First-principles data

[PBEsol+DMFT] CrMn3S6 [R-3]: highest long-lived on-site d-electron moment in the paramagnetic (PM) phase = 4.113 Bohr magnetons, maximum short-time (τ = 0) d-shell moment = 4.212 Bohr magnetons
[PBEsol] gold: volume per atom = 17.0 Å³/atom [experiment: volume 16.88 Å³/atom (293 K, diffraction)]
[HISS+SOC] spinel ZnGa2O4 [Fd-3m]: theoretical largest energy gap near the Fermi level = 5.453 eV, theoretical energy gap between occupied and unoccupied states = 5.453 eV
[PBEsol] tetragonal intermetallic RhPd8 [No. 139]: density of states N(E) averaged over approximately EF ± 0.4 eV = 1.760 states/eV per atom
[r2SCAN] orthorhombic inverse perovskite Sr3SiO, (001) surface, 14.1 Å film: valence band maximum below the vacuum level = 1.80 eV
[PET-OMat-S (machine-learned potential)] Co3Ag3Cu2 [R3m]: GH = 40.67 GPa, Young's modulus E in the Hill approximation = 110.3 GPa, C11 = 213.8 GPa, C12 = 108.3 GPa, C13 = 77.74 GPa, C33 = 197.6 GPa
[MS-B86bl] ZnFePO5 [P-1], neutral O vacancy (site 2 of 5), 32-atom cell: net magnetic moment of the simulation cell (spin only) = 0.002 Bohr magnetons, maximum site-projected spin moment = 4.020 Bohr magnetons
[PET-OMat-S+D3(BJ) (machine-learned potential)] W3Mo2S5Se5 [Cm], neutral S-on-Se antisite (site 2 of 5), 30-atom cell, from the pure elements: energy of formation = -0.46 eV
[SevenNet-l3i5 (machine-learned potential)] cubic intermetallic TaNbMoCr [No. 216], (110) surface, 6.6 Å film: specific surface energy = 2.12 J/m^2
[PET-OMat-S (machine-learned potential)] tetragonal intermetallic PtPd12In3 [No. 123], Ag on the In site (Ag_In) (site 1 of 2), 1 in 6: substitution energy E_sub = 1.72 eV
[PBEsol] monoclinic strontium metavanadate [No. 12]: hole eff. mass (directional harmonic avg.) = 1.494 m₀, GH = 46.17 GPa, Young's modulus E in the Hill approximation = 115.9 GPa, polycrystalline shear wave velocity = 3.359 km/s, Debye characteristic temperature from elastic data = 474.0 K
[HSE06] MgNbOsGa [F-43m], (110) surface, 11.0 Å film: theoretical band-gap energy = 0.00 eV